Pt2Mo-type Ni2Mo (space group Immm) / DFT (r2SCAN) / elastic stiffness constant C11 413 GPa / elastic stiffness constant C12 221 GPa / elastic stiffness constant C13 125 GPa / elastic stiffness constant C22 335 GPa / elastic stiffness constant C23 211 GPa / elastic stiffness constant C33 449 GPa
Pd2BaSi (space group P63/mmc) / DFT (r2SCAN) / imaginary part of the interband dielectric function at 0.5 eV 6.0 / imaginary part of the interband dielectric function at 0.75 eV 3.8 / imaginary part of the interband dielectric function at 1 eV 5.6 / imaginary part of the interband dielectric function at 1.25 eV 6.7 / imaginary part of the interband dielectric function at 1.5 eV 9.2 / imaginary part of the interband dielectric function at 2 eV 8.2
Fe2ScGeC (space group Cmcm) / DFT (r2SCAN) / relative change in magnetic moment per unit volumetric strain, (dM/M)/(dV/V) 1.48 / B 143 GPa
HgC3NH4Cl2 (space group P-1) / r²SCAN+rVV10 / H–C nearest-neighbor distance 1.09 angstrom / N–C nearest-neighbor distance 1.33 angstrom / Hg–Cl nearest-neighbor distance 2.38 angstrom
RuLa (space group P63/mmc) / DFT (r2SCAN) / CIELAB lightness L* 82 / color coordinate a* -5 / color parameter b* 4 / chroma in the CIE L*a*b* colour space 6
CuGeIrS4 (space group Imma) / DFT (r2SCAN) / electric field gradient (EFG) Vzz at copper nuclei 0.187 ×10²¹ V/m² / asymmetry parameter η of the Cu EFG tensor 0.90 / size of the Cu NMR quadrupolar coupling CQ 0.993 MHz / highest Cu NQR frequency 0.560 MHz / electric field gradient (EFG) Vzz at germanium nuclei -4.97 ×10²¹ V/m² / asymmetry parameter η of the Ge EFG tensor 0.21
GaAuBaGe2 (space group I-4m2) / DFT (r2SCAN) / partial DOS of Ba 5d states at EF per eV and Ba atom 0.17 / partial DOS of Au 5d states at EF per eV and Au atom 0.081 / partial DOS of Ga 4s states at EF per eV and Ga atom 0.087 / partial DOS of Ga 4p states at EF per eV and Ga atom 0.13 / partial DOS of Ge 4s states at EF per eV and Ge atom 0.031 / partial DOS of Ge 4p states at EF per eV and Ge atom 0.28
Rh2Zr2La (space group I4/mmm) / DFT (r2SCAN) / Rh 4d orbital occupancy per atom 8.3 / mean energy of the filled rhodium 4d states measured from the Fermi level -2.89 eV
Co2SbTe3 (space group Pm) / DFT (r2SCAN) / elastic stiffness constant C44 44.3 GPa / elastic stiffness constant C55 70.8 GPa / elastic stiffness constant C66 51.0 GPa / elastic stiffness constant C15 2.0 GPa / elastic stiffness constant C25 -2.5 GPa / elastic stiffness constant C35 2.8 GPa
TlAgSe (space group Pnma) / r²SCAN with spin–orbit coupling / r2SCAN+SOC band gap 0.75 eV
PtCuSbS3 (space group P212121) / hybrid DFT (HSE06) / calculated minimum vertical gap between the valence and conduction bands 1.38 eV / calculated band-gap energy (incl. SOC) 1.19 eV / calculated minimum direct band gap with spin-orbit coupling 1.29 eV
RbErSeO3Cl2 (space group P21/c) / DFT (r2SCAN) (remark: 4f levels left out) / E_hull 0.0 meV per atom / calculated density 3.95 g/cm3
Al2Cu3 (space group R-3m) / DFT (r2SCAN) / bare conduction-electron plasma energy Ep 7.48 eV / lowest of the three principal unscreened plasma energies 7.01 eV / lowest bulk plasmon energy 15.69 eV / −ε1/ε2 at 633 nm 0.05 / opaque-surface solar absorptance α_sol 33 % / T_lum (film thickness 10 nm) 15 %
CuPrBaTe3 (space group Cmcm) / r²SCAN+rVV10 / Ba 5p orbital occupancy per atom 6.0 / mean energy of the filled barium 5p states measured from the valence band edge -13.57 eV / Pr 5d orbital occupancy per atom 2.0 / Cu 3d orbital occupancy per atom 9.8 / mean energy of the filled copper 3d states measured from the valence band edge -2.02 eV / Te 5s orbital occupancy per atom 1.8
Ga2Ru2V3 (space group R-3m) / DFT (r2SCAN) / unscreened plasma frequency 2.46 eV / Fermi velocity vF (rms) 3.43 ×10⁵ m/s / ρλ 28.5 ×10⁻¹⁶ Ω m² / lowest plasma frequency ωp 1.70 eV / maximum plasma energy ħω_p 2.76 eV / ρλ product along the best axis 22.6 ×10⁻¹⁶ Ω m²
Cs2As3 (space group Fmmm) / r²SCAN+rVV10 / avg. Bader charge (Cs) 0.74 e / avg. Bader charge (As) -0.49 e
In3MnTi4 (space group P4/mmm) / DFT (r2SCAN) / density of states at the Fermi energy 0.60 per eV per atom
Zn3Ag4Zr2 (space group Fmmm) / DFT (r2SCAN) / CIELAB lightness L* 78 / color coordinate a* 1 / color parameter b* 6 / chroma in the CIE L*a*b* colour space 6
NaBrO3 (space group P213) / DFT (r2SCAN) / calculated energy gap 5.19 eV; vs measured: optical gap 4.85 eV (single crystal, fundamental absorption, indirect transitions, optical absorption)
NaHgBr3 (space group P-1) / r²SCAN+rVV10 / V/N 29.9 Å³/atom
CoFe4B2P (space group I4/mcm) / DFT (r2SCAN) / magnetic moment per atom 1.17 μB per atom; vs measured: CoFe4B2P (alloy, tetragonal Cr5B3 type, I4/mcm): saturation moment per atom 0.8387 μB (5 K, SQUID magnetometry)
OsCsF6 (space group R-3m) / DFT (r2SCAN) / maximum spin moment within an atomic sphere 1.42 Bohr magnetons
CuTa2P6O21 (space group P21/c) / r²SCAN shifted to the HSE06 gap / static refractive index n(0) 1.64 / high-frequency dielectric constant 2.69 / real part of the complex refractive index at 589 nm 1.66 / zero-frequency electronic birefringence Δn(0) 0.034 / birefringence at 589 nm 0.037 / V-number 60
SnCo2La5 (space group I4/mcm) / DFT (r2SCAN) / absolute local spin moment on Co including SOC 1.15 Bohr magnetons